[r2SCAN+U+rVV10] monoclinic CrCl3: net magnetization = 0.8 μB/atom; vs measured: CrCl3 (rhombohedral low-temperature phase, R-3): saturation moment per atom = 0.75 μB (in a saturating field, 2 K, magnetization)